Calculated properties

formula & symmetry & case & measured & functional & remark & volume per atom [Å^3/atom] \\
\hline
zinc-blende GaAs & F-43m & - & volume = 22.59 Å³/atom (diffraction) & r²SCAN & - & 23 \\
hexagonal ZnO & P6$_{3}$mc & - & - & SevenNet-l3i5 (machine-learned potential) & - & 12 \\
monoclinic Cd$_{5}$HgS$_{3}$Se$_{3}$ & Cm & ε$_{biax}$ = +3% in the (001) plane & - & GGA-PBE & - & 29 \\
tetragonal Ni$_{2}$In$_{5}$ & I4/mmm & external pressure of 8 GPa & - & GGA-PBE & - & 18 \\
CdZn2O3 & Cm & - & - & PET-OMAD-S (machine-learned potential) & - & 13 \\
tetragonal Ca$_{2}$TiRuO$_{6}$ & P4/mmm & - & - & r²SCAN & doubtful & 12 \\
rhombohedral Mn$_{2}$ZrTiO$_{6}$ & R3 & ε$_{biax}$ = +1.5% in the (0001) plane & - & SevenNet-0 (machine-learned potential) & - & 12 \\
monoclinic ZrSe$_{2}$ & P2$_{1}$/c & - & - & rVV10 & - & 24 \\